Simulation summary

Compound & Space group & System & Functional & Remark & net spin moment [μ_B/atom] & experiment \\
\hline
Ni$_4$Pd$_2$PtMn & Pmmm, #47 & - & LDA (VWN) & - & 0.8 & - \\
SnReS$_2$Te$_2$ & P$\bar{6}$m2, #187 & - & rev-vdW-DF2 & - & 0.0 & - \\
SnMnSr$_3$O$_6$ & R$\bar{3}$c, #167 & - & PBE+U & - & 0.0 & - \\
Ti2TaVS8 & Cmm2 & - & r2SCAN & - & 0.1 & - \\
Ag3NiF6 & Fm-3m & - & r2SCAN & - & 0.1 & - \\
MgCo3Ni3Sn6 & Cmm2 & - & PBEsol & - & 0.1 & - \\
PdCoGe & P$\bar{6}$2m, #189 & - & LDA & - & 0.2 & - \\
VZrS2Se2 & - & sheet & PBEsol & - & 0.2 & - \\
L10-ordered GaMn & - & - & PBEsol & - & 1.3 & - \\
La2CoCuSb4 & P-4m2 & -1.5% biaxial strain in the (001) plane & WC & doubtful & 0.1 & - \\
AlMn$_2$As$_3$ & P$\bar{6}$m2, #187 & 6 GPa & r2SCAN & doubtful: the run may have ended in a false, metastable or unconverged electronic or spin state & 1.1 & - \\
TiMnNa$_2$F$_8$ & I$\bar{4}$, #82 & - & PBE+U & - & 0.4 & - \\
AlMnAg$_2$F$_7$ & Ima2, #46 & - & r2SCAN & - & 0.0 & - \\
FeBi$_2$ScO$_6$ & R3, #146 & (0001) in-plane biaxial strain of +1% & PBE+U & - & 0.5 & - \\
Cr$_5$Te$_8$ & C2/m, #12 & (001) in-plane biaxial strain of +2% & PBEsol & - & 0.6 & unstrained CrTe1.6 (alloy, C2/m): saturation moment per atom 0.9231 μB (saturation magnetization) \\
Fe$_2$CaB$_2$O$_6$ & I4/mcm, #140 & - & PBE+U & - & 0.0 & - \\